Ag2PSe3 (P212121): theory against experiment

Volume. Calculations give 23.14 Å³/atom with r2SCAN. Experiment gives 22.54 Å³/atom (diffraction).